* BaPd3Ga2 (space group P6/mmm): MACE-MPA-0 (machine-learned potential) bulk modulus B 75 GPa
* rhombohedral RbBa2TlI6 (space group R3): PET-OMAD-S+D3(BJ) (machine-learned potential) (remark: doubtful: it relaxed to a cell whose proportions differ from the given one's by over 8%) volume 47.0 Å³/atom
* B2 PdIn: HSEsol volume 16.9 Å³/atom
* ZrTaAg (space group P4/nmm): PBEsol ρ(300 K) 27.1 micro-ohm cm
* tetragonal AgAlGeSe4 (space group I-4): PBEsol (remark: doubtful) me* 0.16 m0
* monoclinic Sc3AlN4 (space group C2/m): PBEsol calculated band gap 0.22 eV
* tetragonal SbPO5 (space group P4/nmm): PBEsol E_f -1.75 eV atom⁻¹
* AuPt2Zn (space group P4/mmm): PBEsol Debye temperature derived from elastic moduli 250.1 K
* monoclinic YNbO4 (yttrium niobate) (space group P2/c): HSEsol+SOC volume 11.8 Å³/atom; vs experimental value: YNbO4 (C2/c): volume = 12.36 Å³/atom (diffraction)
* orthorhombic Hf2VTiN4 (space group Pmm2): r2SCAN E_f -1.74 eV atom⁻¹
* MnZn5 (space group Cmmm): PET-OMat-S (machine-learned potential) (remark: without LO-TO splitting) maximum zone-center phonon frequency (no LO-TO splitting) 213 cm-1
* InAl4Sb4As (space group Cm): PBEsol (remark: without LO-TO splitting) maximum zone-center phonon frequency (no LO-TO splitting) 332 cm-1
* LaRhAl5 (space group P4/mmm): PBEsol average DOS within approximately ±0.2 eV of the Fermi level 0.256 states/eV per atom, arithmetic mean of the Voigt and Reuss shear moduli 64.06 GPa, modulus of elasticity (Hill average) 156.2 GPa, stiffness matrix element C11 184.8 GPa, stiffness matrix element C12 43.12 GPa, stiffness matrix element C13 46.57 GPa
* wurtzite zinc oxide (space group P63mc): PET-OMat-S (machine-learned potential) mean phonon thermal conductivity κph at a temperature of 300 K 47.51 W/m-K, 300 K lattice thermal conductivity (LTC) transverse to the c axis 44.56 W/m-K, lattice thermal conductivity κL along c at 300 K 53.42 W/m-K, direction-averaged lattice contribution to the thermal conductivity at 300 K with every element isotopically pure 52.11 W/m-K; vs experimental value: thermal conductivity = 54 W/(m K) (hexagonal, 300 K, mean over crystal axes), thermal conductivity = 60 W/(m K) (wurtzite, in the basal plane), thermal conductivity = 54 W/(m K) (single crystal, along c, 300 K)
* tetragonal In2GaP3 (space group I-4m2), -2.25% biaxial strain in the (001) plane: LDA strain energy Es 8.534 meV/atom, mean in-plane stress (negative in compression) -2.595 GPa
* rhombohedral KLiTlSb (space group R3m): PBEsol arithmetic mean of the Voigt and Reuss shear moduli 9.02 GPa, modulus of elasticity (Hill average) 23.15 GPa, stiffness matrix element C11 38.98 GPa, stiffness matrix element C12 14.48 GPa, stiffness matrix element C13 10.97 GPa